Calculated properties

Formula  Symmetry  System  experiment  Functional  Remark  Result
In3GaAl2N6  P3m1, no. 156  -0.75% axial strain in the [1-100] direction  -  GGA-PBEsol  -  theoretical smallest direct gap 0.312 eV
AuAl3  Fm-3m, no. 225  keeping the AuGa3 lattice  -  r²SCAN  -  theoretical band gap 0.0 eV
BaSrMn2O6  Fm-3m  -  -  LDA+U  not the ground state  net moment 0.6 μB/atom
Au4InAs  F-43m, no. 216  -  -  GGA-PBEsol  -  lattice constant a 7.761 Å; density 13.89 g/cm³; mean distance to the nearest neighbour 2.901 Å
Zr2V3N5  R-3m, no. 166  -0.75% axial strain in the [0001] direction  -  LDA  doubtful  largest spin moment on one atom 0.000 μB
Mo2VReS8  Pmm2, no. 25  -  -  LDA  doubtful: it includes the strain energy of another functional's geometry  energy of formation -1.0 eV/atom
MgSnO2  Imma, no. 74  +1.5% axial strain in the [010] direction  -  LDA  -  theoretical smallest direct gap 1.688 eV
Rb2Pd3Se4  Fddd, no. 70  -1% axial strain in the [010] direction  Rb2Pd3Se4 (orthorhombic Fddd, layered kagome): a = 11.075, b = 27.094, c = 6.355 Å (powder XRD, on the paper's own axes)  GGA-PBEsol  -  lattice constant a 6.377 Å; lattice constant b 10.97 Å; lattice constant c 27.04 Å; density 5.663 g/cm³; mean distance to the nearest neighbour 2.709 Å; shortest distance from Rb to its first shell of neighbours 3.611 Å
ordered Cd0.5Hg0.5Br2  P-4m2, no. 115  -  -  r2SCAN+rVV10  -  volume 33 Å³/atom
ZrSSe  -  nanosheet, under an in-plane biaxial strain of -1.5%  -  WC  -  hole mass (harmonic mean over directions) 0.184 m_e; energy relative to the unstrained cell 5.159 meV/atom; mean in-plane stress, positive in tension -1.409 N/m
Sr2GaTaO6  I4/m  -2% uniaxial strain along [001]  -  PET-OMat-S (machine-learned potential)  -  energy relative to the unstrained cell 3.108 meV/atom; uniaxial stress, positive in tension -3.996 GPa
ZrSiN2O  Cc, no. 9  -  -  SevenNet-0+D3(BJ) (machine-learned potential)  -  bulk modulus 116 GPa